When Ga3As2Bi in I-4m2, tetragonal is calculated with PBE, the E_f is -0.17 eV/atom.
When ScTaO4 in Cmmm, orthorhombic is calculated with PBE, the E_f is -3.16 eV/atom.
When rhombohedral Ni3S2 is calculated with r2SCAN, the density of states N(E) averaged over approximately EF ± 0.4 eV is 0.434 states/eV per atom.
When HfTiMo2CN3 in P3m1, trigonal (superlattice, 1/1 stacking) is calculated with MACE-MPA-0 (machine-learned potential), the average volume per atom is 10.7 Å³/atom.
When a 2D slab of SnBiSbS4 (180°-twisted bilayer, S-on-S stacking) is calculated with PBE (remark: doubtful), the electron affinity χ is 5.14 eV.
We ran PBE on BaSrPt2As2 in P-3m1, trigonal and found that its density of states N(E) averaged over approximately EF ± 0.4 eV is 0.543 states/eV per atom.
We ran r2SCAN on HfZrCr2C2N2 in P3m1, trigonal (superlattice, 1/1 stacking) (remark: not the ground state; doubtful: it includes the strain energy of another functional's geometry) and found that its E_f is -0.53 eV/atom.
When MnFeCo in I4mm, tetragonal is calculated with PBE (remark: doubtful), the mean separation ⟨d⟩ between cobalt and its 12 closest neighbors is 2.481 Å.
We ran HSE06 on a 2D slab of ScBiSe2Te and found that its calculated lowest direct band-gap energy E_dir is 1.261 eV.
We ran MACE-MPA-0 (machine-learned potential) on NiPd in P4/nmm, tetragonal (superlattice, 4/4 stacking) and found that its E_f is 0.02 eV/atom.
When CoB in Cmcm, orthorhombic is calculated with PBE, the average volume per atom is 7.8 Å³/atom. Experimentally, CoB (Pnma) has a volume of 7.86 Å³/atom (diffraction).
We ran SevenNet-0 (machine-learned potential) on PdCo2Pt in C2/m and found that its K0 is 184 GPa.
We ran PBEsol on HfMoV2O8 in C222, orthorhombic (superlattice, 1/1 stacking) and found that its E_f is -2.53 eV/atom.
We ran PBEsol on Li2FeO2 in P-3m1 and found that its E_f is -1.49 eV/atom.
We ran PBE+D3(BJ) on a 2D slab of Bi2SSe2 (bilayer, 0° twist, Se atop Bi) and found that its ionization potential is 5.65 eV.
When CoNiAs2 in P-3m1, trigonal is calculated with PBEsol, the density of states N(E) averaged over approximately EF ± 0.4 eV is 0.687 states/eV per atom.
We ran optB88-vdW on a 2D slab of BiSbSTe2 (bilayer, 0° twist, Te atop Sb) and found that its calculated E_gap is 0.68 eV.
When WAlN2 in P3m1 is calculated with SevenNet-l3i5 (machine-learned potential), the average volume per atom is 11.4 Å³/atom.
We ran PBE on ZnSiO3 in C2/m and found that its effective mass of electrons is 0.32 m_e.
We ran PBE+D3(BJ) on MoWSe2Te2 in P3m1, trigonal (superlattice, 2/2 stacking) and found that its E_f is -0.37 eV/atom.
When NiIr in Pmmn (2 + 2 superlattice) is calculated with PBE, the average volume per atom is 12.8 Å³/atom.
We ran B3LYP on SrCaNCl in R3m and found that its calculated E_gap is 3.66 eV.
When FeCoNi in Pmc21 (2 + 2 superlattice) is calculated with PBE, the density of states N(E) averaged over approximately EF ± 0.4 eV is 1.135 states/eV per atom, the spin polarization ratio near the Fermi energy is -50.72 % and the maximum site-projected spin moment is 2.452 μB.
We ran SevenNet-0 (machine-learned potential) on HCaOCl in P6_3mc, hexagonal and found that its average volume per atom is 16.5 Å³/atom.